We ran HSE06 hybrid DFT on Fe2PtPd (space group P4/mmm) and found that its formation energy is -0.45 eV atom⁻¹. We ran DFT-LDA on K2AgSb (space group Cmcm) and found that its average volume per atom is 31.2 Å3/atom. In experiments on K2AgSb (C2221), the volume is 33.97 Å³/atom (diffraction).